Computed values

Within r²SCAN+D3(BJ), BiTeCl in #186 is found to have an atomic volume of 33 A^3/atom.

Within DFT-PBE, tantalum-site bismuth in θ-TaN (1 out of 18) is found to have a substitution energy of 6.8 eV.

Within DFT-PBE, the (100) surface of Hf4AuCu in C2/m (22.9 Å film) is found to have a specific surface energy of 2.6 J m-2.

Hf3Ti3NiAl2 in Amm2 was studied in DFT (LDA), where its atomic volume equals 17 A^3/atom.

Ta2NbGe6 in #21 was studied in LDA (VWN), where its density of states within about 0.4 eV of the Fermi energy equals 0.349 states/eV per atom.

BaSrHfZrO6 in P4/nmm was studied in DFT-PBEsol, where its atomic volume equals 14 A^3/atom.

NbWGe2Si2 in #38 was studied in MACE-MPA-0 (machine-learned potential), where its ΔH_f equals -0.3 eV/atom.

Within revPBE+D3(BJ), a sheet of MgZnCl4 is found to have a computed electronic band gap of 4.8 eV.

A sheet of VGe2As in R3m (1 layer) was studied in DFT (LDA), where its work function Φ equals 4.7 eV.

Within DFT-PBEsol, a (0 0 1)-oriented surface of BiPO4 in #63 (10.8 Å thick) is found to have an ionization potential (IP) of 7.3 eV.

Within DFT (LDA), a (11-20)-oriented surface of SnGe3 in #160 (slab thickness 6.3 Å, H-passivated) is found to have an E_vac − E_CBM of 3.6 eV.

Within DFT (LDA), a (0 0 1)-oriented surface of erlichmanite (OsS2) (11.3 Å thick) is found to have an E_vac − E_CBM of 4.9 eV.

Within PBE+D3(BJ), a 2D sheet of 1T-HfSe2 (number of layers: 5) is found to have an average nearest-neighbor distance of 2.671 angstrom, a z_max − z_min of the atomic positions of 27.48 angstrom and an average spacing between adjacent layers of 6.076 angstrom.

double perovskite MgLa2TiO6 was studied in DFT-PBE, where its atomic volume equals 12 A^3/atom. Experiment gives it a volume of 12.10 Å³/atom (diffraction).

Within rev-vdW-DF2, a 2D sheet of epsilon-GaTe in #187 (1L) is found to have an E_vac − E_CBM of 4.1 eV.

Within PET-MAD-S 1.6 (machine-learned potential), Ta2AsP in #44 (remark: without LO-TO splitting) is found to have a highest optical phonon frequency at Γ of 372 1/cm.

The neutral zirconium self-interstitial in Hf2ZrSe6 in #148 (supercell size: 36 atoms) was studied in PBE+D3(BJ), where its largest displacement of a host atom equals 0.121 angstrom.

A (0 1 0)-oriented surface of Ta2W2Mo in #8 (6.7 Å thick) was studied in DFT-PBEsol, where its specific surface energy equals 3.3 J m-2.

Within DFT-PBE, a (0 1 0)-oriented surface of In4P2AsSb in #8 (8.6 Å thick) is found to have an ionization potential (IP) of 4.9 eV.

Within DFT-PBEsol, NiRu3Si8 in #221 is found to have a ΔH_f of -0.4 eV/atom.

A neutral vacant aluminum site in AlBN2 in #115 (supercell size: 64 atoms) was studied in DFT-PBEsol, where its average outward breathing displacement of the defect's nearest neighbours equals 0.035 angstrom and its largest displacement of a host atom equals 0.143 angstrom.

Within PBE+D3(BJ), Cu2GaBSe4 in #82 is found to have an electron effective mass m* of 0.10 m₀.

A (010) film of BaSnS2 (about 12 Å thick, with Ca for the outermost Ba) was studied in DFT-PBE, where its computed minimum vertical band gap equals 1.853 eV.

Within PET-OMat-S (machine-learned potential), RuSn2 in #140 is found to have an atomic volume of 20 A^3/atom. As measured, it has a volume of 19.37 Å³/atom (diffraction).

A neutral interstitial hydrogen atom in α-Li3N (+1% biaxial (0001) strain, 32-atom supercell, Li-rich conditions) was studied in DFT-r2SCAN (remark: doubtful: it includes the strain energy of another functional's geometry), where its energy of formation equals 0.6 eV.

Within DFT-PBEsol, a (1 0 0)-oriented surface of HfTiGe2Si2 in #5 (8.7 Å thick) is found to have a work function Φ of 4.2 eV.

Within DFT-PBEsol, nitrogen-site boron (site 1 of 2) in Hf4CN3 in #65 (8.33% B doping) is found to have a density of states within about 0.4 eV of the Fermi energy of 0.235 states/eV per atom.

SnSb in #53 was studied in DFT-PBEsol, where its ΔH_f equals 0.0 eV/atom.

Within PBE+D3(BJ), a 2D sheet of MoSeTe in #6 (number of layers: 2) is found to have an energy of cleavage of 0.5 J m-2.

ZnCd3S4 in #215 was studied in HSE06@PBE, where its computed electronic band gap equals 2.3 eV.

A slab model of the (001) surface of In (ca. 7 Å thick, outermost indium exchanged for iron) was studied in DFT-PBEsol (remark: doubtful), where its density of states within about 0.2 eV of the Fermi energy equals 0.906 states/eV per atom.

Within AM05, a neutral vacant palladium site in LaPd3Se4 in #223 (32-site supercell, all Δμ = 0 relative to the elemental phases) (remark: doubtful: it includes the strain energy of another functional's geometry) is found to have an energy of formation of 0.6 eV.